Calculated properties

SnBrI (space group P3m1) was studied in rev-vdW-DF2, where its C33 equals 19.36 GPa and its C44 equals 7.36 GPa.
MgSiN2 (space group R3m) was studied in PBE+D3(BJ), where its C33 equals 347.6 GPa, its C44 equals 45.96 GPa, its ν (Hill average) equals 0.290, its longitudinal wave velocity of the polycrystalline aggregate equals 9.042 km s⁻¹, its transverse acoustic velocity v_T in polycrystalline form equals 4.920 km s⁻¹ and its Debye characteristic temperature from elastic data equals 736.6 K. As measured, MgSiN2 (Pna21) has a Poisson's ratio of 0.246 (powder), a longitudinal speed of sound of 10.33 km/s (polycrystal), a transverse speed of sound of 5.99 km/s (polycrystal) and a Debye temperature of 900 K (polycrystal, from elastic constants).